Task: estimate the r²SCAN+rVV10 result for a Ni_Ti center in C54 TiSi₂ (#70) (1 in 12) (remark: doubtful: it includes the strain energy of another functional's geometry).
Answer: substitution energy E_sub 2.3 eV

Task: estimate the r²SCAN result for a (110)-oriented Al₅CuCo₂Ru₂ surface (#123) (8.4 Å film).
Answer: work function Φ 4.9 eV

Task: estimate the vdW-DF-cx result for Cd substituting for In in Cu2In (Fd-3m) (1 in 8) (remark: doubtful).
Answer: mean density of states in a window of roughly ±0.4 eV centred on E_F 0.331 states/eV per atom

Task: estimate the PBEsol+DMFT result for a v_Rh× center (site 2 of 3) in Rh₅Mn (#123) (48-atom cell).
Answer: maximum long-time d-shell magnetic moment in the paramagnetic phase 3.467 μB and maximum equal-time d-shell moment 3.669 μB

Task: estimate the r²SCAN+D3(BJ)-ATM result for a Sb_Sn center (site 1 of 2) in SnMgRbCs (#38) (1 in 8) (remark: doubtful).
Answer: total magnetization of the cell 0.250 μB and max. atomic spin moment m_s 0.025 μB

Q: What does HSE give for a v_Pd× center (12-fold site) in Pd₅Sr₂P₂ (#123) (36-atom cell, from the pure elements) (remark: doubtful: it includes the strain energy of another functional's geometry)?
A: The formation enthalpy is 1.2 eV.

Q: What does N12 give for a neutral N interstitial in La3Sb (Pm-3m) (32-atom cell)?
A: The mean density of states in a window of roughly ±0.4 eV centred on E_F is 1.448 states/eV per atom.

Q: What does HSE give for a (11-20)-oriented AlIn₃O₆ surface (#187) (5.1 Å film)?
A: The theoretical minimum vertical band gap is 2.582 eV.

Q: What does HSE give for a (11-20)-oriented Cd₂RaP₂ surface (#164) (8.8 Å film)?
A: The theoretical minimum vertical band gap is 1.195 eV.

Q: What does HSEsol give for a (11-20)-oriented AlIn₂NAs₂ surface (#156) (7.9 Å film)?
A: The ionization potential is 5.5 eV.

Q: What does HSE give for a (11-20)-oriented Pd₃Mo surface (#166) (5.5 Å film)?
A: The mean density of states in a window of roughly ±0.2 eV centred on E_F is 0.447 states/eV per atom.

Task: estimate the r²SCAN+D3(BJ) result for TeOSe (#11).
Answer: cell length a 4.282 Å, unit-cell edge length b 3.699 Å and unit-cell parameter c 7.888 Å

Task: estimate the r²SCAN result for a neutral Ba vacancy (4-fold site) in Ba3AuGa (Fmmm) (30-atom cell).
Answer: mean density of states in a window of roughly ±0.4 eV centred on E_F 0.785 states/eV per atom

Task: estimate the GGA-PBEsol result for Sn5Ge4Si (Cm).
Answer: mean density of states in a window of roughly ±0.4 eV centred on E_F 0.070 states/eV per atom

Q: What does PBEsol+U give for NiMnSe₂O₈ (#164) (remark: not the ground state)?
A: The max. atomic spin moment m_s is 4.726 μB.

Task: estimate the PET-MAD-S 1.6 (machine-learned potential) result for a (010)-oriented Al₂Ga₃P₄Sb surface (#8) (7.9 Å film).
Answer: specific surface energy 0.8 J m-2

Q: What does TASK give for a Zn_Te× center (site 2 of 3) in Zn₅HgS₃Te₃ (#156) (36-atom cell) (remark: doubtful: the moment doesn't fit the electron count, so bands are partly filled on this k-mesh)?
A: The total magnetization of the cell is 1.329 μB and the max. atomic spin moment m_s is 0.164 μB.

Task: estimate the r²SCAN result for a (100)-oriented Sn₂Cu₂La₃ surface (#71) (6.6 Å film).
Answer: specific surface energy 1.1 J m-2

Task: estimate the r²SCAN result for an Al_Ga center (4-fold site) in Ga₂Rh₂Sr (#67) (1 in 12).
Answer: mean density of states in a window of roughly ±0.4 eV centred on E_F 0.385 states/eV per atom

Task: estimate the vdW-DF3-opt2 result for a (11-20)-oriented CaGeO₃ surface (#148) (7.7 Å film).
Answer: ionization potential 6.2 eV

Task: estimate the r²SCAN result for a Ru_Cu center in SnCu₃ (#194) (1 in 18) (remark: doubtful).
Answer: substitution energy E_sub 0.4 eV

Task: estimate the HSE result for a Cu_Fe center (13-fold site) in Fe₂Si (#189) (1 in 18).
Answer: mean density of states in a window of roughly ±0.4 eV centred on E_F 0.310 states/eV per atom, spin polarization around the Fermi energy -15.06 %, total magnetization of the cell 41.01 μB and max. atomic spin moment m_s 2.896 μB

Task: estimate the HSE result for an As_Se center in chalcopyrite InAgSe₂ (#122) (1 in 20) (remark: doubtful).
Answer: theoretical width of the largest electronic gap close to E_F 0.548 eV, theoretical occupied-unoccupied gap 0.548 eV and total magnetization of the cell 1 μB
Experiment gives undoped InAgSe2 (chalcopyrite, I-42d) a band gap of 1.24 eV (direct).

Q: What does v2-sregTM give for Pt₂FeTa (#139)?
A: The total magnetic moment per atom is 0.6 μ_B/atom.

Q: What does GGA-PBEsol give for a (010)-oriented FeCa₃N₃ surface (#63) (9.9 Å film)?
A: The work function Φ is 2.1 eV.

Q: What does GGA-PBEsol give for a neutral N vacancy in Hf2AlN MAX phase (P63/mmc) (32-atom cell)?
A: The mean density of states in a window of roughly ±0.4 eV centred on E_F is 0.453 states/eV per atom.

Q: What does DFT-LDA give for a (010)-oriented AlIn₅As₃Sb₃ surface (#38) (8.6 Å film) (remark: doubtful: it includes the strain energy of another functional's geometry)?
A: The specific surface energy is 0.5 J m-2.

Q: What does r²SCAN+D3(BJ)-ATM give for a v_Se× center (site 3 of 6) in Ga₈TeSe₆S (#156) (48-atom cell, from the pure elements) (remark: doubtful: it includes the strain energy of another functional's geometry)?
A: The formation enthalpy is 3.3 eV.

Task: estimate the r²SCAN result for Ga₂Se₃ (#109).
Answer: average volume per atom 28 Å³/atom
In the lab, Ga2Se3 (Cc) shows a volume of 24.56 Å³/atom (diffraction).

Q: What does r²SCAN+rVV10 give for a Ge_Al center in Al₂CuAgS₄ (#121) (1 in 8) (remark: doubtful)?
A: The total magnetization of the cell is 0.111 μB and the max. atomic spin moment m_s is 0.020 μB.

Q: What does BEEF-vdW give for a (010)-oriented SnSc₅Te₅ surface (#12) (8.7 Å film)?
A: The mean density of states in a window of roughly ±0.2 eV centred on E_F is 0.413 states/eV per atom.

Q: What does HSE give for a (001)-oriented CrUO₄ surface (#14) (10.7 Å film)?
A: The electron affinity is 2.5 eV.